DFT results

## K₂AgBr₇ (I4/mmm)
DFT-HSE06 results
average volume per atom: 37 A^3/atom

## C2H6Cl5SeTa (Cmc21), +1% biaxial strain in the (001) plane
HSE06+D3 results
lattice parameter a: 8.250 Å
lattice constant b: 12.22 Å
lattice constant c: 10.85 Å
D_calc: 2.837 g/cm^3
mean nearest-neighbour (NN) spacing: 1.633 Å
smallest first-neighbour distance of chlorine: 2.288 Å

## Tl2Ti2O7 (C2/m), on the lattice of In2Ti2O7
DFT-HSE06 results
calculated minimum direct band gap: 3.733 eV

## YAg₂Si₂ (I4/mmm)
DFT-r2SCAN results
bulk modulus K: 106 GPa

## ZrMo₂SnS₈ (P2/m), 4 GPa
SCAN+rVV10 results
calculated band gap Eg: 0.0 eV

## CV2 (P-3m1), +2% biaxial strain in the (11-20) plane
v2-sregTM results
mean Fermi velocity ⟨vF⟩: 2.207 10⁵ m/s

## RuCo₄Al₅ (Cmmm)
MACE-MPA-0 (machine-learned potential) results
G_VRH: 117.2 GPa
VRH Young's modulus: 291.5 GPa
isotropic Poisson ratio (VRH): 0.244
isotropic aggregate VP: 7.296 km s⁻¹
S-wave velocity of the polycrystalline material: 4.245 km s⁻¹
Debye temperature ΘD from the average sound velocity: 611.6 K

## BaAu₂HfTe₄ (I222)
DFT-HSE06 results
enthalpy of formation: -0.8 eV per atom

## C₆H₈N₂O₄S (P2₁/m)
HSE06+D3 results
calculated minimum direct band gap: 4.780 eV

## Fe₅Co₂Pd (I4̄m2)
MACE-MPA-0 (machine-learned potential) results
bulk modulus K: 180 GPa

## CuGaSb (I4mm)
HSE06+D3(BJ) results
calculated band gap Eg: 0.0 eV

## Ba₂SrInO (P4/mmm)
DFT-PBEsol results
min. optical phonon freq. at Γ (imag. as negative): 51.15 1/cm

## Ti₄MoCu₃ (P4/mmm)
SCAN+rVV10 results
average DOS within approximately ±0.2 eV of the Fermi level: 0.793 states/eV per atom
spin polarisation near the Fermi level: 1.48 %
highest spin moment of any atom: 0.730 μ_B

## CrTe (I-4m2)
PBEsol+SOC results
remark: not the ground state
average DOS within approximately ±0.4 eV of the Fermi level: 0.513 states/eV per atom
highest spin moment of any atom: 3.589 μ_B
maximum absolute local orbital moment: 0.025 μ_B
observed: CrTe (NiAs type, P63/mmc): ordered moment 2.45 μB (for Cr)

## Nb5Zn (P4/mmm)
MS-PBEl results
average DOS within approximately ±0.2 eV of the Fermi level: 1.023 states/eV per atom

## Zr₂PdAuGa₄ (Amm2)
WC results
average DOS within approximately ±0.2 eV of the Fermi level: 0.505 states/eV per atom

## CrPt2Al (P4/mmm)
PET-OMat-S (machine-learned potential) results
average volume per atom: 15 A^3/atom

## Mg2In4AlZnSn4 (I222), -1.5% biaxial strain in the (010) plane, other dimensions held
DFT-r2SCAN results
mean nearest-neighbour (NN) spacing: 2.897 Å
smallest first-neighbour distance of indium: 2.942 Å
d_max from In to its first coordination shell: 3.291 Å

## ZnMnO₃ (Cmcm)
DFT-PBEsol results
remark: without LO-TO splitting
highest optical phonon frequency at Γ: 926 1/cm

## ordered NaZnGe₀.₅Sn₀.₅ (P6̄m2)
DFT (LDA) results
enthalpy of formation: 0.0 eV per atom

## C4H4O2 (P21)
r2SCAN+D3(BJ) results
remark: doubtful
orientationally averaged effective hole mass (harmonic average): 2.990 m_e

## PbMoO₄ (I4₁/a), 16 GPa
DFT-HSE06 results
lattice parameter a: 5.253 Å
lattice constant c: 11.21 Å
D_calc: 7.881 g/cm^3
mean nearest-neighbour (NN) spacing: 1.873 Å
mean Pb-site bond distance (CN = 8): 2.477 Å
observed: PbMoO4 (I41/a) at ambient pressure: a = 5.436, c = 12.111 Å (powder, X-ray diffraction), density 6.95 g/cm³ (X-ray density)

## Ba3V2O8 (R-3m)
GW (G0W0@r2SCAN) results
calculated minimum direct band gap: 6.462 eV
observed: optical gap 3.57 eV (powder, diffuse reflectance edge)

## TiRuRhTl (F-43m)
MS1 results
enthalpy of formation: -0.4 eV per atom

## Nb₂RuTi₃ (P6₃/mmc)
DFT-PBEsol results
remark: without LO-TO splitting
highest optical phonon frequency at Γ: 395 1/cm

## BiZnPTe (R3̄m)
r2SCAN+D3(BJ) results
remark: doubtful
conduction-band effective mass: 0.25 m_e

## Li₃SbO₄ (P4̄3n)
MACE-MPA-0 (machine-learned potential) results
bulk modulus K: 50 GPa

## CaZnAs (C2/m)
DFT-HSE06 results
Debye temperature ΘD from the average sound velocity: 296.1 K

## Pd5PtC2 (C2)
DFT-r2SCAN results
mean Pt-site bond distance (CN = 2): 2.015 Å

## NaBrF₂ (R3̄m), (0001) plane strained biaxially by -3.6%, remaining dimensions unchanged
WC results
calculated band gap Eg: 1.2 eV

## Y₅S₆ (C2/m)
DFT-r2SCAN results
lattice parameter a: 6.761 Å
lattice constant b: 11.70 Å
lattice constant c: 6.737 Å
D_calc: 4.212 g/cm^3
mean nearest-neighbour (NN) spacing: 2.743 Å
conventional unit cell angle β: 109.5 °

## GaBN₂ (P6̄m2)
DSH results
calculated minimum direct band gap: 3.947 eV